Simulation summary

GFN1-xTB (tight binding) gives hexagonal SiGe [P-6m2] (at 2 GPa) an average volume per atom of 22.5 Å3/atom.
MACE-MPA-0 (machine-learned potential) gives corundum-type lutetium sulfide an average volume per atom of 23.7 Å3/atom.
MACE-MPA-0 (machine-learned potential) gives monoclinic MgZn₂O₃ [Cm] (+1.2% biaxial strain in the (100) plane) an average volume per atom of 12.4 Å3/atom.
PET-OMAD-S (machine-learned potential) gives InGaTe2 [P4/mmm] an average volume per atom of 26.9 Å3/atom.
DFT-PBEsol gives Ag3AsSe3 [R3c] (+0.5% biaxial strain in the (0001) plane) an average volume per atom of 22.3 Å3/atom. Experiment gives unstrained Ag3AsSe3 (R3c) a volume of 23.06 Å³/atom (diffraction).
DFT-PBEsol gives tetragonal Ba₂ZrPbO₆ [P4/mmm] an average volume per atom of 15.1 Å3/atom.
SevenNet-0 (machine-learned potential) predicts that hexagonal ZrTi₂ [P6/mmm] (+0.5% biaxial strain in the (0001) plane) has an average volume per atom of 19.5 Å3/atom.
DFT-PBEsol gives monoclinic MgCd₂ZnO₄ [Pm] (+1.2% biaxial strain in the (001) plane) an average volume per atom of 13.9 Å3/atom.
r²SCAN+rVV10 predicts that hexagonal manganese diboride [P6/mmm] (+3% biaxial strain in the (0001) plane) has an average volume per atom of 8.2 Å3/atom. As measured, unstrained MnB2 (P6/mmm) has a volume of 7.93 Å³/atom (diffraction).
GFN1-xTB (tight binding) gives orthorhombic boron nitride [Fmm2] an average volume per atom of 9.3 Å3/atom. When BN (F-43m) is measured, the volume is 5.91 Å³/atom (diffraction).
MACE-MPA-0 (machine-learned potential) gives rhombohedral GeSi₇ [R3m] (-1.5% biaxial strain in the (0001) plane) an average volume per atom of 20.3 Å3/atom.
rigid-ion Morse (force field) gives orthorhombic Sr₃Ni₂O₅ [Immm] (+1.2% biaxial strain in the (100) plane) (remark: doubtful: it relaxed to a cell whose proportions differ from the given one's by over 8%) an average volume per atom of 14.9 Å3/atom.
PET-MAD-S 1.6 (machine-learned potential) gives InSc3N4 [Pmm2] an average volume per atom of 13.7 Å3/atom.
DFT-PBE gives monoclinic W₆C₅ [C2/m] (+1% uniaxial strain along [100]) an average volume per atom of 11.2 Å3/atom.
revPBE gives rhombohedral Zr₃SiO₈ [R-3m] an average volume per atom of 10.7 Å3/atom.
PET-OMat-S (machine-learned potential) predicts that hexagonal iron(II) selenide [P6₃/mmc] (at 3 GPa) has an average volume per atom of 14.1 Å3/atom. In experiments on FeSe (P4/nmm) at ambient pressure, the volume is 19.68 Å³/atom (293 K, diffraction).